DFT results

fcc cobalt, (1 1 1)-oriented surface, 8.0 Å thick layer | GGA-PBEsol | density of states within about 0.2 eV of the Fermi level 0.780 states/eV per atom | spin polarisation near the Fermi level -61.80 % | largest spin moment on one atom 1.670 μB
TiVO4 [Cmmm] | PW91 | density of states within about 0.2 eV of the Fermi level 0.487 states/eV per atom | spin polarisation near the Fermi level 99.96 % | largest spin moment on one atom 0.950 μB
ZnCuS2 [P3m1], (11-20)-oriented surface, 9.4 Å thick layer | GGA-PBE | work function 5.8 eV
Ni2Pt [Immm] | PET-OMat-S (machine-learned potential) | volume 13 Å³ per atom
wurtzite gallium(III) phosphide [P6_3mc] | GGA-PBEsol | lattice constant a 3.832 Å | lattice constant c 6.318 Å [experiment: GaP (P63mc): a = 3.839, c = 6.34 Å (nanostructure, powder X-ray diffraction)]
AlB2-type zirconium diboride [P6/mmm], V_Zr⁰, 24-atom simulation cell | GGA-PBEsol | density of states within about 0.4 eV of the Fermi level 0.187 states/eV per atom
NaCl-type rubidium hydride | GGA-PBE | mean electronic relative permittivity 2.809 | long-wavelength refractive index (mean over directions) 1.676 | birefringence (extraordinary less ordinary index) 0.000
ilmenite-type cadmium metastannate, (0001)-oriented surface, 19.7 Å thick layer | DFT-LDA | surface energy 0.7 J/m²
ordered Cd0.5Zn0.5O [P3m1], Li_i⁰, 36 atoms per supercell, pure elements as reference | MACE-MPA-0 (machine-learned potential) | defect formation energy -1.4 eV
Ti2CSi [Pmm2], at a (001) biaxial strain of +0.8%, indices referred to the ordered structure's axes | GGA-PBEsol | lattice constant a 2.820 Å | lattice constant b 2.980 Å | lattice constant c 6.390 Å
CoFeB [Fmmm] | r²SCAN | net moment 1.2 μB per atom
cuprite (dicopper oxide) | CHGNet 0.3.0 (machine-learned potential) | volume 13 Å³ per atom [experiment: volume = 12.97 Å³/atom (diffraction)]
manganese ditelluride (MnTe2) [Fd-3m] | GGA-PBE | density of states within about 0.4 eV of the Fermi level 0.518 states/eV per atom | spin polarisation near the Fermi level 8.62 % | largest spin moment on one atom 3.154 μB [experiment: MnTe2 (cubic, Pa-3): ordered moment = 5 μB (for Mn, 4.2 K)]
ordered Sn0.5Ge0.5Se [R3m], (11-20)-oriented surface, 4.1 Å thick layer | HSE06@PBE | calculated band gap 1.6 eV
ordered InP0.75Sb0.25 [I-42m], P_Sb⁰, 32-atom simulation cell | GGA-PBEsol | mean outward shift of the defect site's first shell of neighbours -0.178 Å | largest shift of a host atom 0.180 Å
Ga2PAs [R3m], neutral P interstitial, 32-atom cell | DFT-LDA | calculated widest gap near the Fermi level 0.420 eV | calculated gap between filled and empty levels 0.000 eV [experiment: undoped GaP0.5As0.5 (alloy, F-43m): band gap = 2.05 eV]
In3AlN4 [Cm] | GGA-PBEsol | volume 14 Å³ per atom
Sn2Sc [I4_1/amd] | GGA-PBE | lattice constant a 4.279 Å | lattice constant c 31.20 Å [experiment: a = 4.233, c = 31.039 Å (293 K)]
NiPdSi2 [Pmc2_1] | GGA-PBEsol | density of states within about 0.2 eV of the Fermi level 0.275 states/eV per atom
Bi3SbTe6 [Cm], sheet, 2 layers | DFT-LDA (remark: doubtful) | electron affinity 4.8 eV
TiSnS2Se2 [P3m1], neutral Sn-on-Ti antisite, 24-atom cell, from the pure elements | rev-vdW-DF2 (remark: doubtful: it includes the strain energy of another functional's geometry) | defect formation energy 3.3 eV
β-Si3N4 [P63/m], Al substituting for Si, 1 in 12 | PBE+D3(BJ) (remark: doubtful: the moment doesn't fit the electron count, so bands are partly filled on this k-mesh) | calculated widest gap near the Fermi level 4.184 eV | calculated gap between filled and empty levels 0.000 eV [experiment: undoped Si3N4 (amorphous): band gap = 5.0 eV (298 K)]
GaMg14Ba [Amm2] | DFT-LDA | lattice constant a 10.14 Å | lattice constant b 6.276 Å | lattice constant c 11.68 Å
CuSnO2 [P4mm] | r²SCAN+D3(BJ) | volume 16 Å³ per atom